Simulation summary

| formula | symmetry | case | method | remark | result | measured |
|---|---|---|---|---|---|---|
| Ba5V4O15 | P-3m1 | - | PBE+U | - | largest spin moment on one atom 0.000 μB | - |
| K6Si2O7 | P2_1/c | - | HSE06+D3(BJ)-ATM | - | calculated smallest direct gap 5.254 eV | - |
| Al2NP | P3m1 | -1.2% uniaxial strain along [1-100] | DFT-PBE | - | mean transverse strain 0.294 % | - |
| PtCu2 | I4/mmm | - | EAM (force field) | doubtful: it relaxed to a cell whose proportions differ from the given one's by over 8% | volume 12.2 Å³ per atom | - |
| Sr2Ca2As2O | Imm2 | - | DFT-PBEsol | - | hole mass (harmonic mean over directions) 0.312 m_e; shear modulus (Hill average) 34.33 GPa; Young's modulus (Hill average) 84.67 GPa | - |
| Sb2Te3 | R-3m | - | PBE+D3(BJ) | - | formation energy -0.13 eV per atom | formation enthalpy = -56.5 kJ/mol, or -0.117 eV/atom (rhombohedral, 298 K) |
| tetragonal scheelite BiVO4 | I41/a | +0.75% uniaxial strain along [110] | DFT-PBEsol | - | lattice constant c 11.54 Å; density 7.101 g/cm³; mean distance to the nearest neighbour 1.844 Å; shortest distance from Bi to its first shell of neighbours 2.420 Å; longest distance from Bi to its first shell of neighbours 2.458 Å; mean transverse strain -0.256 % | unstrained BiVO4 (pucherite, Pbcn): density = 6.57 g/cm³ (calculated from X-ray cell); unstrained BiVO4 (tetragonal scheelite type, I41/a): a = 5.147, c = 11.722 Å |
| SiO2 | Cc | -3.6% uniaxial strain along [010] | rev-vdW-DF2 | - | energy relative to the unstrained cell 3.929 meV/atom; uniaxial stress, positive in tension -2.543 GPa | - |
| InGa3Al2N6 | R3 | -1.5% biaxial strain in the (0001) plane | DFT-PBEsol | - | lattice constant a 5.489 Å; lattice constant c 15.73 Å; density 5.607 g/cm³; mean distance to the nearest neighbour 1.916 Å; shortest distance from Ga to its first shell of neighbours 1.922 Å; longest distance from Ga to its first shell of neighbours 1.968 Å | - |
| Li2TaVN4 | C2/m | - | DFT-PBE | doubtful: the gap is so narrow that the bands may be crossed or inverted | calculated smallest direct gap 0.190 eV | - |
| ε-TiH2 | I4/mmm | - | RPBE | doubtful | mean Fermi velocity 2.433 10⁵ m/s | - |
| epsilon-FeSi | P2_13 | -4.5% uniaxial strain along [111] | HSEsol | doubtful: the step to a band edge, which was taken from another method's bands, may not hold here | calculated smallest direct gap 1.255 eV | unstrained FeSi (cubic FeSi (B20), P213): smallest direct gap = 0.07 eV (single crystal, 7 K, spectroscopic ellipsometry) |